Calculated properties

Within B3LYP, Se substituting for O (next to 4 Sc) in ScO2 (C2/m) (1 in 16) is found to have a theoretical widest gap in the density of states around E_F of 4.570 eV and a theoretical energy separation between the highest filled and lowest empty states of 4.570 eV.

Within r2SCAN meta-GGA, K2HF (P4/mmm) is found to have a theoretical widest gap in the density of states around E_F of 4.503 eV and a theoretical energy separation between the highest filled and lowest empty states of 4.503 eV.

Within r²SCAN+D3(BJ)-ATM, Cd4Zn4Se7Te (Pm) is found to have a theoretical widest gap in the density of states around E_F of 1.127 eV and a theoretical energy separation between the highest filled and lowest empty states of 1.127 eV.

chalcopyrite CuInS2 (I-42d) was studied in HSEsol, where its theoretical widest gap in the density of states around E_F equals 1.273 eV and its theoretical energy separation between the highest filled and lowest empty states equals 1.273 eV. In the lab, CuInS2 (I-42d) shows a band gap of 1.5 eV (optical absorption and thermoreflectance).

Ag replacing Mo (Ag_Mo) in scheelite-type SrMoO4 (I41/a) (1 in every 4 substituted) was studied in HSE12 (remark: doubtful), where its theoretical widest gap in the density of states around E_F equals 2.109 eV.

Pb replacing Cd (Pb_Cd) in zinc-blende CdS (F-43m) (1 in every 16 substituted) was studied in HSE06 hybrid DFT, where its theoretical widest gap in the density of states around E_F equals 1.736 eV and its theoretical energy separation between the highest filled and lowest empty states equals 1.736 eV. When undoped CdS (sphalerite, F-43m) is measured, the band gap is 2.42 eV (298 K).

H replacing O (H_O) (site 3 of 3) in Ta2O5 (Cmmm) (H doping level: 20%) was studied in HSE06 hybrid DFT, where its theoretical widest gap in the density of states around E_F equals 3.036 eV and its theoretical energy separation between the highest filled and lowest empty states equals 0.000 eV. When undoped Ta2O5 (phase not stated) is measured, the band gap is 3.9 eV.

Within HSE06 hybrid DFT, a neutral Ba vacancy (V_Ba) in BaGa2Se2Te2 (Cccm) (42-atom supercell) is found to have a theoretical widest gap in the density of states around E_F of 1.766 eV.